Calculated properties

| Formula | Space group | System | Theory | Remark | Result | measured |
|---|---|---|---|---|---|---|
| Si4CGe3 | Pm | +3.6% uniaxial strain along [001] | PET-MAD-S 1.6 (machine-learned potential) | - | V/N 18.9 A^3/atom | - |
| Al3 Nb2 Sc2 | P6/mmm | - | PET-MAD-S 1.6 (machine-learned potential) | without LO-TO splitting | highest-frequency Γ mode without LO–TO splitting 436 1/cm | - |
| ordered YSc₀.₅In₀.₅N₂ | P4mm | - | DFT-r2SCAN | - | V/N 13.5 A^3/atom | - |
| half-Heusler MnPtSn | F-43m | - | DFT (LDA) | - | total magnetic moment per atom 1.21 μB/atom | net moment = 1.14 μB/atom |
| ordered In₀.₅Ga₀.₅P | P3m1 | -2.4% isotropic strain within the (0001) plane | PET-MAD-S 1.6 (machine-learned potential) | without LO-TO splitting | highest-frequency Γ mode without LO–TO splitting 364 1/cm | unstrained In0.5Ga0.5P (alloy, F-43m): highest zone-centre phonon = 372 cm⁻¹ (infrared transmission) |
| ZrCu2Cd | Fm-3m | - | DFT-PBE | - | bulk modulus 114 GPa | - |
| Fe1 Ge2 Ni1 O6 | C2/c | - | PBE+U | - | highest spin moment of any atom 3.750 Bohr magnetons | - |
| GST124 | - | free-standing 2D crystal, under an in-plane biaxial strain of +0.75% | DFT-PBEsol | - | computed energy gap 0.30 eV | - |
| F1 H3 Na4 | P4/mmm | applied [110]–[001] shear of +0.75% | DFT-PBEsol | - | strain energy -0.020 meV/atom; shear stress 0.175 GPa | - |
| ordered Mg₀.₂₅Cd₀.₅Zn₀.₂₅O | P3m1 | - | SevenNet-0+D3(BJ) (machine-learned potential) | without LO-TO splitting | highest-frequency Γ mode without LO–TO splitting 566 1/cm | - |
| C1 F5 Y3 | P-62m | - | DFT-r2SCAN | - | computed energy gap 1.56 eV | - |
| B5 N6 Sb1 | P3m1 | - | DFT-PBE | - | density of states N(E) averaged over approximately EF ± 0.4 eV 0.146 states/eV per atom | - |
| Ti3 Zn1 | Pm-3m | fixed Ti₃Ag cell | revPBE | - | electronic DOS g(EF) 1.207 states/eV per atom; average Fermi velocity 1.638 10⁵ m/s | - |
| Cu1 Mg1 O2 | Pmc2₁ | - | DFT-PBEsol | - | total magnetic moment per atom 0.25 μB/atom | - |
| Ge1 Hf1 Te4 | Cmc2₁ | - | DFT-PBE | - | computed energy gap 0.22 eV | optical gap = 0.6 eV (assuming an indirect gap, at room temperature, from a Tauc plot of absorption) |
| NiSb | P63/mmc | started as wurtzite | PET-OMat-S (machine-learned potential) | - | V/N 21.2 A^3/atom | - |